DFT results

| compound | space group | system | method | remark | result | experiment |
|---|---|---|---|---|---|---|
| K2SnSeO6 | #225 | temperature: 300 | PET-OMAD, anharmonic (SCPH), on a structure that the potential relaxed and DFT didn't | - | lowest static mode wavenumber in the superlattice at room temperature from SCPH using a machine-learned force field 80 cm-1; static-limit frequency of the lowest-lying mode that doubles the unit cell, from SCPH at room temperature with a machine-learned force field 93 cm-1; anharmonicity measure σ^A at room temperature (SCPH, MLIP) 0.31; vibrational contribution to the free energy at room temperature by SCPH with a machine-learned force field (MLFF) 21.2 meV/atom; dynamical stabilization temperature (SCPH, machine-learned potential) 0.0 K | - |
| Li2ZnSe2 | P2/m | - | r²SCAN+rVV10 | - | magnetization M 0.00 Bohr magnetons per atom | - |
| CaNi2Si | P63/mmc | - | r²SCAN, for the best-conducting or the mean polarisation | - | lowest plasmon energy ħω_p (highest-conductivity or averaged polarization) 4.29 eV | - |
| Li2ZnGeO4 | I-4m2 | - | r2SCAN | - | volume 8.9 Å3/atom | - |
| NO2Cl | P-421m | - | optB86b-vdW | - | volume 18.9 Å3/atom | - |
| γ-indium(II) selenide | - | - | G₀W₀@r²SCAN | - | smallest direct quasiparticle gap from G0W0 on top of r2SCAN 1.45 eV; ΔE_g (direct minus fundamental, G0W0 from r²SCAN) 0.00 eV | smallest direct gap = 1.35 eV (rhombohedral) |
| TlCa2SbTe4 | #65 | - | r²SCAN+rVV10 | - | volume 32.6 Å3/atom | - |
| CaIn2P2 | R-3m | - | r2SCAN | - | electron effective mass for density of states calculations 0.583 mₑ; smallest principal value of the conduction-band effective mass tensor 0.202 mₑ; largest principal value of the conduction-band effective mass tensor 0.344 mₑ; splitting between the lowest and next conduction bands at the conduction band minimum 0.50 eV; hole density-of-states effective mass 0.383 mₑ; lowest hole effective mass in any crystal direction 0.088 mₑ | - |
| NaInSnTe4 | #82 | - | DD-r²SCANH with spin-orbit coupling | - | excess of the smallest direct bandgap over the fundamental bandgap at the DD-r2SCANH level 0.36 eV | - |
| BeTe (beryllium telluride) | #216 | - | r²SCAN+rVV10 | - | computed energy band gap 2.30 eV | band gap = 2.8 eV (zinc blende, 300 K, indirect, optical reflection) |
| TiCd | P4/nmm | - | r2SCAN | - | magnetization M 0.00 Bohr magnetons per atom | - |
| ThB6 (thorium hexaboride) | #221 | - | PBEsol, Reuss's bound at 300 K | - | bulk modulus in the Reuss approximation at room temperature calculated with the PBEsol functional 195.9 GPa | - |
| CsReO4 (caesium perrhenate) | #62 | temperature: 300 | Boltzmann equation in r²SCAN | - | average relative linewidth ⟨Γ/ω⟩ at room temperature from the r2SCAN phonon Boltzmann equation 59.6 % | - |
| Li2MgI4 | I-42m | - | r²SCAN+rVV10 | without LO-TO splitting | highest phonon wavenumber at q = 0 (without LO–TO splitting) 315 cm-1 | - |
| NbSeI | #216 | - | optB86b-vdW | - | volume 26.2 Å3/atom | volume = 25.95 Å³/atom (diffraction) |
| Sm4O4Se3 | #38 | - | r2SCAN | 4f moments left out | magnetization M 0.00 Bohr magnetons per atom | - |